Calculations on BaPbHf2O6 in P4/mmm (-1% biaxial strain in the (001) plane) with PBE0@PBE yield a computed energy band gap of 5.65 eV.

Calculations on rhombohedral ordered Ga0.5In1.5O3 in No. 146 with PBE yield a computed energy band gap of 1.14 eV.

Calculations on trigonal ordered GaTe0.25Se0.75 in No. 156 with PBE+D3(BJ) yield a computed energy band gap of 0.51 eV.

Calculations on InGaN2 in P3m1 with PBE+D3(BJ) yield a computed energy band gap of 0.24 eV. When In0.5Ga0.5N (alloy, wurtzite, P63mc) is measured, the band gap is 1.75 eV (film, 295 K, optical absorption).